| Compound | Space group | System | Theory | Remark | Result | observed |
|---|---|---|---|---|---|---|
| KNdO₄V | Pbcm | - | PBE+U | - | E_f -2.92 eV per atom | - |
| La₂MnO₆Si | P1̄ | - | PBE | not the ground state | mass density 6.397 g/cm3; average nearest-neighbour interatomic distance 1.969 Å; a-axis lattice constant 5.475 Å; b lattice parameter 5.480 Å; c 5.535 Å; average nearest-neighbor distance at the 6-coordinate Mn site 2.145 Å | - |
| CdHgSe₂ | P4̄m2 | biaxially strained by -4.5% in the (001) plane | PET-OMat-S (machine-learned potential) | - | V/N 29.4 Å^3/atom | - |
| Al₂Ga₃InP₆ | R3 | - | GFN1-xTB (tight binding) | without LO-TO splitting | ω_max(Γ) 403 cm⁻¹ | - |
| AlIn₇P₈ | P4̄2m | - | r²SCAN | - | V/N 25.0 Å^3/atom | - |
| AlGa₃P₄ | Pmm2 | - | PBE+D3(BJ) | - | theoretical direct band gap 1.684 eV | - |
| Ni | Fm-3m | - | PBEsol | - | second-order elastic constant C12 183.3 GPa; second-order elastic constant C44 146.4 GPa; maximum site-projected spin moment 0.591 Bohr magnetons; νH 0.297; polycrystalline longitudinal elastic wave velocity vl 6.267 km/s; isotropic aggregate VS 3.365 km/s | C12 147.3 GPa (single crystal, 293 K, adiabatic), C44 124.7 GPa (single crystal, 293 K, adiabatic), ordered moment 0.6 μB (fcc, for Ni, 0 K, neutron diffraction), Poisson's ratio 0.31 (fcc), longitudinal speed of sound 6.04 km/s (polycrystal, 295 K), transverse speed of sound 3080 m/s, or 3.08 km/s (fcc) |
| Co₆Ge₃Si₃Zr | P6̄m2 | -0.8% uniaxial deformation along [11̄00] | MACE-MPA-0 (machine-learned potential) | - | E(ε) − E(0) 0.637 meV/atom; stress along the uniaxial loading direction (positive for tension) -1.999 GPa | - |
| Er₆Fe₁₆Ge₇ | Fm3̄m | - | PBE | - | V/N 14.8 Å^3/atom | - |
| F₄O₂V₃ | Pmn2₁ | - | RPBE | - | maximum site-projected spin moment 2.241 Bohr magnetons | - |
| Al₃N₆NbZr₂ | P3m1 | - | MACE-MPA-0 (machine-learned potential) | - | E_f -1.21 eV per atom | - |
| HZO (HfZrO₄) | R3̄m | - | PBE | - | V/N 11.0 Å^3/atom | - |
| As₂BaCoPd | I4̄m2 | - | PW91 | not the ground state | DOS near EF (about ±0.2 eV) 0.739 states/eV per atom; degree of spin polarisation around EF -3.14 % | - |
| Mn₂Ti | P6₃/mmc | biaxially strained by -2% in the (0001) plane | PET-OMat-S (machine-learned potential) | - | V/N 12.3 Å^3/atom | unstrained Mn2Ti (P63/mmc): volume 13.27 Å³/atom (diffraction) |
| CoCu₈Ni₃ | Pm3̄m | - | PBE | - | a-axis lattice constant 5.504 Å; mass density 7.402 g/cm3; average nearest-neighbour interatomic distance 2.381 Å; shortest Co–neighbor distance in the first coordination shell 2.392 Å; maximum first-shell Co–neighbour separation r_max 2.392 Å | - |
| Cd₃S₃SeZn | R3m | - | HSE06 | - | theoretical VBM–CBM gap 2.17 eV | - |
| HfO₄Ti | Cmmm | - | PBEsol | - | theoretical VBM–CBM gap 2.11 eV | HfO4Ti (orthorhombic, Pbcn): optical gap 3.42 eV (film, annealed, indirect allowed transition, XPS Hf:Ti 0.38:0.62, optical absorption) |
| Ga₅InTe₆ | - | two-dimensional crystal, biaxially strained in plane by +1.2% | PBEsol | - | electron effective mass m* 0.29 mₑ | - |
| SrCl2 | Pnnm | on the lattice of CaCl2 | vdW-DF-C09 | without LO-TO splitting | ω_max(Γ) 273 cm⁻¹ | - |
| AlCu₆Sn | Pmm2 | - | PET-OMAD-S (machine-learned potential) | - | E_f -0.10 eV per atom | - |
| CuAu-ordered silver indium diselenide | - | biaxially strained by +1.5% in the (110) plane | PBEsol | - | lowest zone-center optical phonon frequency (negative if imaginary) 32.18 cm⁻¹ | - |
| NbTaTe₄ | R3m | pressurized to 1.5 GPa | PBE+D3(BJ) | - | V/N 24.7 Å^3/atom | - |
| MoO₈V₃ | Cm | pressurized to 6 GPa | vdW-DF-C09 | - | DOS near EF (about ±0.4 eV) 0.409 states/eV per atom | - |
| Ag₃Ca₃P₂Sb | P6̄ | - | PBE | - | E_f -0.72 eV per atom | - |
| BrClCs₂ | P4/mmm | - | PBE | - | mass density 3.981 g/cm3; average nearest-neighbour interatomic distance 3.704 Å; a-axis lattice constant 4.297 Å; c 8.610 Å; average nearest-neighbor distance at the 14-coordinate Cs site 3.971 Å | - |
| cadmium manganite (CdMn₂O₄) | I4₁/a | - | r²SCAN | not the ground state | V/N 12.0 Å^3/atom | - |
| CaMgO₈Pt₃ | R3m | - | SevenNet-0 (machine-learned potential) | without LO-TO splitting | ω_max(Γ) 578 cm⁻¹ | - |
| Ge₃Si₃Sn₂ | Cm | uniaxially strained by +1.6% along [001], zero transverse strain | PBEsol+SOC | - | theoretical VBM–CBM gap 0.00 eV | - |
| Li₂Pd₇Pt₇ | Cm | biaxially strained by +1.6% in the (010) plane | PBE | - | DOS near EF (about ±0.4 eV) 1.107 states/eV per atom; E(ε) − E(0) 6.652 meV/atom; average in-plane normal stress (+ tensile, − compressive) 4.783 GPa | - |
| CuO₂Sn | - | two-dimensional crystal | PBE+D3 | doubtful | DOS near EF (about ±0.2 eV) 0.238 states/eV per atom | - |
| Al2S3 | R-3c | - | LDA | - | V/N 16.7 Å^3/atom | - |
| LN (LiNbO₃) | P4/mbm | - | HSE06@PBE | - | theoretical VBM–CBM gap 3.61 eV | LiNbO3 (R3c): band gap 4.0 eV (approximate value) |